{"formula": "Ta2Mo3", "sg": "I4/mmm", "xc": "DFT-r2SCAN", "magnetic moment per atom [Bohr magnetons per atom]": 0.00}
{"formula": "NaCuAu", "sg": "P4/nmm", "xc": "r2SCAN+rVV10", "volume per atom [Å³ per atom]": 18.7}
{"formula": "Mg4InAl3Cr4S16", "sg": "P2/m", "xc": "DFT-HSE06", "enthalpy of formation [eV per atom]": -1.23}
{"formula": "manganese aluminum oxide spinel", "case": "neutral oxygen vacancy, O-rich limit", "xc": "DFT-r2SCAN", "E_form [eV]": 6.45}
{"formula": "β-arsenic(III) telluride", "sg": "R-3m", "measured": "As2Te3 (C2/m): density 6 g/cm³ (300 K), cohesive energy 2.64 eV per atom (heats of formation)", "xc": "r2SCAN+rVV10", "calculated density [g/cm³]": 6.24, "energy above the convex hull of competing phases [meV/atom]": 17, "cohesive energy [eV per atom]": 2.72}
{"formula": "yttrium ruthenate pyrochlore", "case": "boron interstitial", "xc": "DFT-r2SCAN", "binding energy for single-B insertion [eV]": 0.29, "ΔV on adding one B atom [Å³]": 7.6, "change in total magnetic moment of the cell on adding one B atom [μ_B]": 1}
{"formula": "Pb3TeO6", "sg": "C2/c", "xc": "r2SCAN+rVV10", "magnetic moment per atom [Bohr magnetons per atom]": 0.00}
{"formula": "SmPt3B", "sg": "P4mm", "case": "(112) surface", "xc": "DFT-r2SCAN", "surface energy per unit area [J m-2]": 1.53}
{"formula": "In2Ti5N3", "sg": "R-3m", "xc": "DFT-r2SCAN", "calculated density [g/cm³]": 6.37, "energy above the convex hull of competing phases [meV/atom]": 12, "cohesive energy [eV per atom]": 5.61, "DOS at the Fermi level [per eV per atom]": 0.59}
{"formula": "ZnAl2GeN4", "sg": "I-42m", "xc": "DD-RSH-CAM with spin-orbit coupling", "calculated DD-RSH-CAM direct–fundamental gap difference E_g,dir − E_g [eV]": 0.00}
{"formula": "VNi15Al4", "sg": "P4/m", "xc": "DFT-r2SCAN", "volume per atom [Å³ per atom]": 10.9}
{"formula": "LaMg4Pd2", "sg": "P42/mnm", "case": "neutral Pd vacancy, Pd-rich", "xc": "DFT-r2SCAN", "E_form [eV]": 2.19}
{"formula": "Sc4Sb3Se(01-18) surface", "sg": "R-3m", "xc": "DFT-r2SCAN", "remark": "on (01−18), next to Sc", "r²SCAN barrier height E_b for dissociative chemisorption of gaseous H2 [eV]": 1.082, "activation barrier E_a for H2(ads) dissociation calculated with the r2SCAN functional [eV]": 1.28, "transition-state (TS) energy for H2 splitting at the r2SCAN level [eV]": 1.08, "dissociative chemisorption energy of H2 with fragments on neighbouring sites at the r²SCAN level [eV]": 0.65}
{"formula": "AgZnAl2", "sg": "R-3m", "xc": "DFT-r2SCAN", "calculated density [g/cm³]": 5.91, "energy above the convex hull of competing phases [meV/atom]": 28, "cohesive energy [eV per atom]": 2.88, "DOS at the Fermi level [per eV per atom]": 0.26}
{"formula": "NiAs-type PtSn(10-10) surface", "xc": "DFT-r2SCAN", "E_vac − E_F [eV]": 4.45}
{"formula": "α-tantalum hemicarbide", "sg": "P-3m1", "xc": "DFT-r2SCAN", "magnetic moment per atom [Bohr magnetons per atom]": 0.00}
{"formula": "BaHfSi3O9", "sg": "P-6c2", "case": "neutral silicon vacancy, Si-rich limit", "xc": "r2SCAN0", "E_form [eV]": 14.03}
{"formula": "ZrP2O6F2", "sg": "P-3m1", "xc": "r2SCAN+D4", "volume per atom [Å³ per atom]": 13.7}
{"formula": "dimolybdenum nitride (Mo2N)", "sg": "I41/amd", "measured": "density 9.3 g/cm³ (β, tetragonal)", "xc": "DFT-PBEsol", "calculated density [g/cm³]": 9.68, "energy above the convex hull of competing phases [meV/atom]": 16, "DOS at the Fermi level [per eV per atom]": 0.75}
{"formula": "LiAgO", "sg": "I4/mmm", "xc": "DFT-r2SCAN", "magnetic moment per atom [Bohr magnetons per atom]": 0.00}
{"formula": "Ag8Hg3Ge4WTe8S8", "sg": "P1", "xc": "r2SCAN+rVV10", "volume per atom [Å³ per atom]": 26.8}
{"formula": "BaPb3O4", "sg": "P-62c", "xc": "r2SCAN+rVV10", "calculated density [g/cm³]": 8.42, "energy above the convex hull of competing phases [meV/atom]": -13, "cohesive energy [eV per atom]": 4.58}
{"formula": "ScHf6N8", "sg": "Fm-3m", "case": "dilute Y solute", "xc": "DFT-r2SCAN", "yttrium heat of solution [eV]": -1.84, "Y dissolution enthalpy under solute-saturated conditions [eV]": 1.33, "change in crystal volume on incorporating a single yttrium impurity [Å³]": 6.0}
{"formula": "Sc4C3", "sg": "I-43d", "xc": "r2SCAN+rVV10", "magnetic moment per atom [Bohr magnetons per atom]": 0.00}
{"formula": "double perovskite Sr2CoTeO6", "xc": "DFT-HSE06", "calculated E_g (direct) [eV]": 3.43, "calculated density [g/cm³]": 6.05, "energy above the convex hull of competing phases [meV/atom]": -32}
{"formula": "CsGdMgS3", "sg": "Cmcm", "xc": "PBEsol ΔSCF, scaled to measurement", "estimated lowest 4f→5d absorption energy of Ce³⁺ [eV]": 2.92}
{"formula": "LiZn2AlSe4", "sg": "I-42m", "xc": "DFT-HSE06", "volume per atom [Å³ per atom]": 23.0}
{"formula": "Ca4CrN4(1 0 1) surface", "sg": "Pnma", "case": "spin-restricted", "xc": "DFT-r2SCAN", "ionization potential (IP) [eV]": 2.91}
{"formula": "ordered Sr0.5Ca0.5La4Si3O13", "sg": "P3", "xc": "DFT-r2SCAN", "enthalpy of formation [eV per atom]": -3.57}
{"formula": "ZnGa3ON3", "sg": "P1", "xc": "derived from a search for surface states (r2SCAN)", "remark": "may differ on a face or cut of like energy", "fraction of the bulk semilocal band gap retained at the surface [%]": 86}
{"formula": "Cs2Mn2C12O12·2H2O", "sg": "P21/c", "xc": "DFT-r2SCAN", "calculated density [g/cm³]": 3.08, "energy above the convex hull of competing phases [meV/atom]": 123, "cohesive energy [eV per atom]": 5.48}
{"formula": "NaBiS2", "sg": "R-3m", "measured": "NaBiS2 (alloy, Fm-3m): band gap 1.4 eV (nanostructure, optical absorption)", "xc": "DD-RSH-CAM with spin-orbit coupling", "calculated energy gap [eV]": 1.71}